Formula & Symmetry & System & Functional & Remark & Result & measured \\
\hline
geikielite (MgTiO3) & R-3 & Si substituting for Mg, 1 in 8 & DFT-HSE06 & - & theoretical widest gap near the Fermi level 3.836 eV; theoretical gap between filled and empty levels 0.211 eV; net spin moment of the cell 2 μB; largest spin moment on one atom 0.373 μB & undoped MgTiO3 (geikielite, R-3): band gap 3.7 eV \\
Mo4SSe6Te & No. 6 & - & rVV10 & - & theoretical widest gap near the Fermi level 0.643 eV; theoretical gap between filled and empty levels 0.643 eV & - \\
La2H2Cl3I & No. 156 & neutral chlorine self-interstitial (Cl_{i}), 32-atom host supercell & HSE12s & - & theoretical widest gap near the Fermi level 4.085 eV; theoretical gap between filled and empty levels 0.000 eV; net spin moment of the cell 1 μB; largest spin moment on one atom 0.426 μB & - \\
Sc5AlN6 (scandium aluminum nitride) & No. 65 & neutral scandium vacancy (VSc) (site 2 of 3), 24-atom host supercell & r2SCAN50 & doubtful: the step to a band edge, which was taken from another method's bands, may not hold here & theoretical widest gap near the Fermi level 0.597 eV & - \\
LT-TiPtGe & - & tantalum dopant on a germanium site (TaGe), site fraction 1/8 & AM05 & doubtful: the moment doesn't fit the electron count, so bands are partly filled on this k-mesh & theoretical widest gap near the Fermi level 0.355 eV; theoretical gap between filled and empty levels 0.000 eV & - \\
In2Al2As3Sb & No. 156 & - & DD-r2SCANH & - & theoretical widest gap near the Fermi level 1.007 eV; theoretical gap between filled and empty levels 1.007 eV & - \\
TlCuHfS3 & Cmcm & P substituting for S (3-fold site), 1 in 18 & DFT-r2SCAN & - & theoretical widest gap near the Fermi level 1.046 eV; theoretical gap between filled and empty levels 0.000 eV & - \\
tin sesquisulfide & - & neutral sulfur vacancy (VS) (4-fold site) in a sheet, 30-atom host supercell & TASK & - & theoretical widest gap near the Fermi level 1.048 eV; theoretical gap between filled and empty levels 1.048 eV & - \\
ordered CdS0.5Te0.5 & No. 156 & - & DFT-HSE06 & - & theoretical widest gap near the Fermi level 0.864 eV; theoretical gap between filled and empty levels 0.864 eV & - \\
ordered Ge0.125Si0.875 & No. 31 & tin dopant on a germanium site (SnGe), site fraction 1/4 & DFT-HSE06 & - & theoretical widest gap near the Fermi level 0.917 eV; theoretical gap between filled and empty levels 0.917 eV & - \\
Ga9Al17PbP18As9 & No. 44 & - & DFT-HSE06 & - & theoretical widest gap near the Fermi level 1.054 eV; largest spin moment on one atom 0.134 μB & - \\
Rb-Au-Bi compound Rb2AuBi & No. 63 & magnesium dopant on a gold site (MgAu), doped with 12.5% magnesium & MVS & - & theoretical widest gap near the Fermi level 1.273 eV; theoretical gap between filled and empty levels 0.000 eV & - \\
Cs3CdH5 (cesium cadmium hydride) & No. 140 & - & DFT-HSE06 & - & theoretical widest gap near the Fermi level 3.655 eV; theoretical gap between filled and empty levels 3.655 eV & - \\
Eu3B2O6 & No. 167 & aluminum dopant on a boron site (AlB), site fraction 1/8 & DFT-PBEsol & - & theoretical widest gap near the Fermi level 0.678 eV; theoretical gap between filled and empty levels 0.000 eV & - \\
zirconium germanate & No. 15 & ruthenium dopant on a zirconium site (RuZr), site fraction 1/4 & DFT-HSE06 & doubtful & theoretical widest gap near the Fermi level 2.038 eV & - \\
antimony sulfoiodide & No. 12 & nitrogen dopant on a sulfur site (NS), site fraction 1/12 & HSE06+D3(BJ) & - & theoretical widest gap near the Fermi level 1.998 eV; theoretical gap between filled and empty levels 0.000 eV & undoped SbSI (phase not stated): band gap 2.0 eV (approximate value) \\
Ba2OsInO6 (barium osmium indium oxide) & No. 225 & strontium dopant on a barium site (SrBa), site fraction 1/8 & DFT-HSE06 & not the ground state & theoretical widest gap near the Fermi level 2.248 eV; theoretical gap between filled and empty levels 2.248 eV; net spin moment of the cell 12 μB; largest spin moment on one atom 1.657 μB & - \\
HgZn6Te7 & P1 & neutral Te vacancy (site 2 of 7), 28-atom cell & DFT-HSE06 & - & theoretical widest gap near the Fermi level 1.772 eV; theoretical gap between filled and empty levels 1.772 eV & - \\
CdZn3S2Se2 & No. 6 & neutral sulfur on the cadmium site (SCd), 32-atom host supercell & DFT (LDA) & - & theoretical widest gap near the Fermi level 0.946 eV; theoretical gap between filled and empty levels 0.946 eV & - \\
ScGaMgO4 (scandium gallium magnesium oxide) & No. 160 & silver dopant on a magnesium site (AgMg), site fraction 1/4 & PBE0 & doubtful & theoretical widest gap near the Fermi level 2.430 eV & - \\
Cs2CrHg2Br4 (cesium chromium mercury bromide) & No. 139 & - & DFT-HSE06 & - & theoretical widest gap near the Fermi level 2.391 eV; theoretical gap between filled and empty levels 2.391 eV; largest spin moment on one atom 3.674 μB & - \\
M-yttrium tantalate & - & - & DD-PBE0 & - & theoretical widest gap near the Fermi level 6.343 eV; theoretical gap between filled and empty levels 6.343 eV & band gap 5.0 eV (transmittance) \\
chalcopyrite silver aluminium selenide & - & cadmium dopant on a silver site (CdAg), site fraction 1/10 & DFT-HSE06 & - & theoretical widest gap near the Fermi level 2.075 eV; theoretical gap between filled and empty levels 0.000 eV & undoped AgAlSe2 (chalcopyrite, I-42d): band gap 2.55 eV \\
MgZnSn2As4 (magnesium zinc tin arsenide) & No. 82 & indium dopant on a tin site (InSn) (site 1 of 2), site fraction 1/10 & DFT-HSE06 & doubtful: the k-mesh, or the interpolation on it, may be too coarse & theoretical widest gap near the Fermi level 0.936 eV & - \\